Calculated properties

Crystal	Symmetry	Case	Theory	Result	experiment
B27 TiSi	-	under uniaxial strain of +2% in the [010] direction	LDA	unit-cell parameter a 6.350 Å; length of lattice vector b 3.665 Å; c-axis length 4.918 Å; ρ 4.407 g/cm3; mean NN distance 2.462 Å; d_min(Si–first shell) 2.398 Å	TiSi (Pnma): a = 6.55, b = 3.64, c = 4.99 Å (published cell of synthetic TiSi, on the paper's own axes); unstrained TiSi (yeite, FeB type, Pnma): density 4.24 g/cm³ (single crystal, calculated from EBSD cell and empirical formula)
cubic HfNF	No. 216	-	PBEsol	unit-cell parameter a 5.102 Å; ρ 10.58 g/cm3; mean NN distance 2.209 Å	-
rhombohedral NaNdS2	No. 166	(0001) in-plane biaxial strain of +0.5%	PBE	unit-cell parameter a 4.151 Å; c-axis length 19.81 Å; ρ 3.899 g/cm3; mean NN distance 2.873 Å; d_min(Nd–first shell) 2.833 Å; d_max from Nd to its first coordination shell 2.833 Å	unstrained NaNdS2 (α-NaFeO2 type, R-3m): a = 4.1, c = 19.9 Å (X-ray diffraction)
MgCd2ZnO4	Pm	-0.8% biaxial strain in the (100) plane	PBEsol	unit-cell parameter a 5.349 Å; length of lattice vector b 3.380 Å; c-axis length 6.080 Å; ρ 5.717 g/cm3; mean NN distance 2.018 Å; d_min(Cd–first shell) 2.176 Å	-
hexagonal SnSeTe	No. 186	pressure: 1.5 GPa	PBE+D3(BJ)	unit-cell parameter a 3.927 Å; c-axis length 11.88 Å; ρ 6.811 g/cm3; mean NN distance 2.901 Å; d_min(Se–first shell) 2.855 Å; d_max from Se to its first coordination shell 3.195 Å	-
InGa2AlO6	R3	-	PBE	unit-cell parameter a 5.123 Å; c-axis length 13.77 Å; ρ 6.004 g/cm3; mean NN distance 1.951 Å; d_min(Al–first shell) 1.889 Å; d_max from Al to its first coordination shell 2.012 Å	-
rhombohedral ordered ZnS0.5Te0.5	No. 160	under uniaxial strain of +0.75% in the [0001] direction	PBE	unit-cell parameter a 4.104 Å; c-axis length 20.30 Å; ρ 4.886 g/cm3; mean NN distance 2.442 Å; d_min(Zn–first shell) 2.353 Å; d_max from Zn to its first coordination shell 2.669 Å	-
wurtzite GaAs	P63mc	-	PBE	unit-cell parameter a 4.067 Å; c-axis length 6.699 Å; ρ 5.007 g/cm3; mean NN distance 2.495 Å; minimum pair distance r_min around Ga sites 2.495 Å	a = 3.989, c = 6.564 Å (powder); GaAs (cubic, F-43m): density 5.318 g/cm³ (300 K)
trigonal Sn3Se2Te	No. 164	(0001) in-plane biaxial strain of -0.75%	PBEsol	unit-cell parameter a 4.246 Å; c-axis length 10.55 Å; ρ 6.465 g/cm3; mean NN distance 2.996 Å; d_min(Sn–first shell) 2.973 Å; d_max from Sn to its first coordination shell 3.109 Å	-
tetragonal BaCu2S2	-	-	PBEsol	unit-cell parameter a 3.840 Å; c-axis length 12.41 Å; ρ 5.965 g/cm3; mean NN distance 2.534 Å; d_min(S–first shell) 2.364 Å; d_max from S to its first coordination shell 2.364 Å	a = 3.91 Å
Ti2CoCu	P4/mmm	-	PBEsol	unit-cell parameter a 2.925 Å; c-axis length 6.217 Å; ρ 6.812 g/cm3; mean NN distance 2.566 Å; d_min(Cu–first shell) 2.632 Å; d_max from Cu to its first coordination shell 3.109 Å	-
Cu3Au-type Pt3Zn	-	-	PBEsol	unit-cell parameter a 3.876 Å; ρ 18.56 g/cm3; mean NN distance 2.740 Å	a = 3.893 Å (L1_2, below about 800 C)
orthorhombic WMoGeSi3	No. 38	under uniaxial strain of +1% in the [100] direction	PBE	unit-cell parameter a 4.650 Å; length of lattice vector b 4.596 Å; c-axis length 7.956 Å; ρ 8.529 g/cm3; mean NN distance 2.621 Å; d_min(Mo–first shell) 2.648 Å	-
Bi2Te3	-	sheet	PBEsol	unit-cell parameter a 4.346 Å; mean NN distance 3.079 Å; thickness excluding van der Waals radii 7.499 Å	-
PbFCl-type ZrOS	-	(001) in-plane biaxial strain of -0.75%	PBE	unit-cell parameter a 3.585 Å; c-axis length 6.429 Å; ρ 5.599 g/cm3; mean NN distance 2.385 Å; d_min(Zr–first shell) 2.193 Å; d_max from Zr to its first coordination shell 2.193 Å	unstrained ZrOS (cubic, P213): density 4.87 g/cm³
cubic AsTe	No. 225	(111) in-plane biaxial strain of -0.5%	PBEsol	unit-cell parameter a 5.833 Å; ρ 6.779 g/cm3; mean NN distance 2.916 Å; d_min(As–first shell) 2.916 Å; d_max from As to its first coordination shell 2.916 Å; perpendicular strain ε⊥ along the (111) normal 0.811 %	-
cubic double perovskite Ba2FeMoO6	-	under uniaxial strain of +0.75% in the [111] direction	PBEsol	unit-cell parameter a 8.054 Å; ρ 6.644 g/cm3; mean NN distance 2.139 Å; d_min(Ba–first shell) 2.839 Å; d_max from Ba to its first coordination shell 2.858 Å; average strain perpendicular to the loading direction -0.182 %	unstrained Ba2FeMoO6 (double perovskite, Fm-3m): a = 8.073 Å (polycrystal)
BiVS4	P2/m	+2% biaxial strain in the (100) plane	PBE+D3(BJ)	unit-cell parameter a 5.176 Å; length of lattice vector b 3.578 Å; c-axis length 6.716 Å; ρ 5.193 g/cm3; mean NN distance 2.430 Å; d_min(S–first shell) 2.336 Å	-
orthorhombic ZrHf2NbN4	No. 65	-	PBEsol	unit-cell parameter a 6.333 Å; length of lattice vector b 8.966 Å; c-axis length 3.167 Å; ρ 11.03 g/cm3; mean NN distance 2.236 Å; d_min(Hf–first shell) 2.239 Å	-
trigonal WMoSe3Te	No. 156	under uniaxial strain of -3% in the [1-100] direction	PBE+D3(BJ)	unit-cell parameter a 3.264 Å; c-axis length 13.04 Å; ρ 8.734 g/cm3; mean NN distance 2.546 Å; d_min(W–first shell) 2.517 Å; d_max from W to its first coordination shell 2.714 Å	-
orthorhombic In2Ga3P4As	No. 44	-	PBE	unit-cell parameter a 4.049 Å; length of lattice vector b 4.049 Å; c-axis length 28.77 Å; ρ 4.490 g/cm3; mean NN distance 2.463 Å; d_min(In–first shell) 2.547 Å	-
orthorhombic Ni5Ga2P	No. 55	-	PBE	unit-cell parameter a 5.053 Å; length of lattice vector b 9.663 Å; c-axis length 3.816 Å	-
monoclinic Fe2WMoO8	No. 3	(010) in-plane biaxial strain of +0.8%	PBE	unit-cell parameter a 4.731 Å; length of lattice vector b 5.671 Å; c-axis length 5.019 Å; ρ 6.406 g/cm3; mean NN distance 1.902 Å; d_min(O–first shell) 1.816 Å	-
YLuSi2O7	C2	-	r²SCAN	unit-cell parameter a 6.829 Å; length of lattice vector b 8.915 Å; c-axis length 4.733 Å; ρ 5.089 g/cm3; mean NN distance 1.737 Å; β angle of the conventional unit cell 101.9 degrees	-
orthorhombic MgHfFe2Pt2	No. 44	(001) in-plane biaxial strain of -1%	PBE	unit-cell parameter a 4.781 Å; length of lattice vector b 5.325 Å; c-axis length 7.349 Å; ρ 12.51 g/cm3; mean NN distance 2.605 Å; d_min(Pt–first shell) 2.561 Å	-
Mo2CoS4	C2/m	-2.25% biaxial strain in the (010) plane	PBE	unit-cell parameter a 12.11 Å; length of lattice vector b 3.251 Å; c-axis length 5.787 Å; ρ 6.084 g/cm3; mean NN distance 2.306 Å; d_min(Mo–first shell) 2.360 Å	Mo2CoS4 (C2/m): a = 13.091, b = 3.277, c = 5.897 Å (diffraction, on the paper's own axes)
trigonal V4CN3	No. 156	under uniaxial strain of -0.75% in the [11-20] direction	r²SCAN	unit-cell parameter a 3.041 Å; c-axis length 10.83 Å; ρ 4.961 g/cm3; mean NN distance 1.884 Å; d_min(N–first shell) 1.862 Å; d_max from N to its first coordination shell 1.944 Å	-
cubic RuNi2Sn	No. 225	-	PBEsol	unit-cell parameter a 5.972 Å; ρ 10.51 g/cm3; mean NN distance 2.586 Å	-
AuSbZr2O6	P4/mmm	-	PBEsol	unit-cell parameter a 4.010 Å; c-axis length 8.347 Å; ρ 7.388 g/cm3; mean NN distance 2.189 Å	-
Ga2NP	P3m1	-	PBE	unit-cell parameter a 3.552 Å; c-axis length 5.898 Å; ρ 4.752 g/cm3; mean NN distance 2.089 Å	-
Cd5HgS3Te3	P3m1	+1% biaxial strain in the (11-20) plane	r²SCAN	unit-cell parameter a 4.424 Å; c-axis length 21.86 Å; ρ 5.626 g/cm3; mean NN distance 2.632 Å; d_min(S–first shell) 2.547 Å; d_max from S to its first coordination shell 2.664 Å	-
monoclinic Pt2S2SeTe	No. 8	under uniaxial strain of -3% in the [100] direction	LDA	unit-cell parameter a 11.10 Å; length of lattice vector b 3.766 Å; c-axis length 6.422 Å; ρ 9.756 g/cm3; mean NN distance 2.450 Å; d_min(Te–first shell) 2.621 Å	-